{"formula": "ZrP2 (zirconium diphosphide)", "sg": "Pnma", "xc": "rev-vdW-DF2", "cell volume per atom [Å³ per atom]": 16.8, "measured": "volume 16.69 Å³/atom (diffraction)"}
{"formula": "Rh (rhodium)", "sg": "Fm-3m", "xc": "RPBE", "cell volume per atom [Å³ per atom]": 14.3, "measured": "volume 13.75 Å³/atom (diffraction)"}
{"formula": "A15 V3Si", "sg": "Pm-3n", "xc": "rev-vdW-DF2", "cell volume per atom [Å³ per atom]": 12.8, "measured": "volume 13.15 Å³/atom (diffraction)"}
{"formula": "BN", "sg": "P-6m2", "xc": "rev-vdW-DF2", "cell volume per atom [Å³ per atom]": 8.9, "measured": "BN (F-43m): volume 5.91 Å³/atom (diffraction)"}
{"formula": "PdO2 (palladium dioxide)", "sg": "P42/mnm", "xc": "rev-vdW-DF2", "remark": "has imaginary modes; open d shells are described poorly without a U", "cell volume per atom [Å³ per atom]": 10.9}
{"formula": "Hf3Si2", "sg": "P4/mbm", "xc": "rev-vdW-DF2", "cell volume per atom [Å³ per atom]": 17.9}
{"formula": "RuAl (ruthenium aluminide)", "sg": "Pm-3m", "case": "CsCl-type", "xc": "DFT (PBEsol)", "cell volume per atom [Å³ per atom]": 13.2, "measured": "volume 13.39 Å³/atom (diffraction)"}
{"formula": "RhF5 (rhodium pentafluoride)", "sg": "P21/c", "xc": "rev-vdW-DF2", "remark": "open d shells are described poorly without a U", "cell volume per atom [Å³ per atom]": 13.6, "measured": "volume 13.83 Å³/atom (diffraction)"}
{"formula": "pyrite-type platinum diphosphide", "sg": "Pa-3", "xc": "rev-vdW-DF2", "cell volume per atom [Å³ per atom]": 15.8, "measured": "volume 15.40 Å³/atom (diffraction)"}
{"formula": "CuI (copper(I) iodide)", "sg": "P63mc", "xc": "rev-vdW-DF2", "cell volume per atom [Å³ per atom]": 26.8, "measured": "CuI (F-43m): volume 27.74 Å³/atom (diffraction)"}
{"formula": "CuP10", "sg": "P-1", "xc": "rev-vdW-DF2", "cell volume per atom [Å³ per atom]": 20.3}
{"formula": "Ni5P4 (pentanickel tetraphosphide)", "sg": "P63mc", "xc": "rev-vdW-DF2", "cell volume per atom [Å³ per atom]": 12.1, "measured": "volume 12.20 Å³/atom (293 K, diffraction)"}